First-principles data

[r²SCAN] CaPd2Ag4 in I4/mmm: atomic volume = 18 Å³/atom
[r²SCAN] MgCd₄S₂Se₃ in R3m, rhombohedral, -4.5% uniaxial strain along [0001]: atomic volume = 26 Å³/atom
[PET-OMAD-S+D3(BJ) (machine-learned potential)] Re₂MoS₅Se in Cm, monoclinic: atomic volume = 17 Å³/atom
[r²SCAN] BaPtF in R3̄m, rhombohedral: atomic volume = 23 Å³/atom
[HSE] Mn2IrGe in P4/mmm: atomic volume = 15 Å³/atom
[LAK] VMnGa in I4mm, +1.5% uniaxial strain along [001]: atomic volume = 13 Å³/atom
[r2SCAN+rVV10] ZrTiSe₃Te in P3m1, trigonal: atomic volume = 25 Å³/atom
[MS-B86bl] AgCu₂Al in P4/mmm, tetragonal: atomic volume = 14 Å³/atom
[LDA] AgBSe2 in C2/m: atomic volume = 19 Å³/atom
[r²SCAN] corundum-type In₂S₃, -3% biaxial strain in the (11-20) plane: atomic volume = 22 Å³/atom [experiment: unstrained In2S3 (R-3c): volume = 21.83 Å³/atom (diffraction)]
[PET-MAD-S 1.6+D3(BJ) (machine-learned potential)] calcium ferrite-type SrIn₂O₄: atomic volume = 13 Å³/atom [experiment: volume = 13.10 Å³/atom (diffraction)]
[r²SCAN] RbBrF₆ in R3̄m, rhombohedral: atomic volume = 16 Å³/atom
[GGA-PBEsol] VCu in Pm3̄m, cubic: atomic volume = 12 Å³/atom
[HSE] NaLiBe2Sb2 in P-3m1, +2.4% uniaxial strain along [11-20]: atomic volume = 20 Å³/atom
[LDA] Ba₂AlTaO₆ in Fm3̄m, cubic: atomic volume = 12 Å³/atom
[LDA] SnGe₃Si in Imm2, orthorhombic: atomic volume = 24 Å³/atom
[r2SCAN+D3(BJ)-ATM] In2O3 in R-3: atomic volume = 13 Å³/atom [experiment: In2O3 (R-3c): volume = 12.61 Å³/atom (diffraction)]
[PET-OMat-S (machine-learned potential)] Pb₅S₄Te in R3̄m, rhombohedral, +1% biaxial strain in the (11-20) plane: atomic volume = 29 Å³/atom
[HSE] Li₂CaSiSe₄ in I4̄, tetragonal: atomic volume = 26 Å³/atom
[GGA-PBEsol] NaTlS in P3m1, trigonal: atomic volume = 26 Å³/atom
[r2SCAN+D3(BJ)] ZrSe₃ in P2₁/m, monoclinic, +1% uniaxial strain along [010]: atomic volume = 24 Å³/atom [experiment: unstrained ZrSe3 (P21/m): volume = 23.74 Å³/atom (diffraction)]
[mBEEF] Sr2ZnTe2F2 in P-4m2: atomic volume = 25 Å³/atom
[LDA] Mg2HgBN3 in P63/mmc: atomic volume = 14 Å³/atom
[MS-PBEl] C49 ZrSi₂: atomic volume = 17 Å³/atom [experiment: volume = 16.71 Å³/atom (diffraction)]
[PET-MAD-S 1.6 (machine-learned potential)] Zn₄TeSe₃ in P4̄3m, cubic: atomic volume = 24 Å³/atom
[r²SCAN] ZnGa2SnN4 in I-4: atomic volume = 12 Å³/atom
[SevenNet-l3i5 (machine-learned potential)] Sc₂GaAlN₄ in P3m1, trigonal: atomic volume = 13 Å³/atom
[r²SCAN] K₂AcLuSe₄ in P2/m, monoclinic: atomic volume = 31 Å³/atom
[r²SCAN] GaAlNP in P3m1, trigonal, +1.5% uniaxial strain along [0001]: atomic volume = 16 Å³/atom
[mBEEF] Sr₂ZrPdO₆ in Fm3̄m, cubic: atomic volume = 13 Å³/atom
[modified Tersoff (force field)] lonsdaleite Si: atomic volume = 20 Å³/atom [experiment: Si (Fd-3m): volume = 20.02 Å³/atom (diffraction)]
[GGA-PBEsol] BeNaAgSiSe₄ in I4̄, tetragonal: atomic volume = 22 Å³/atom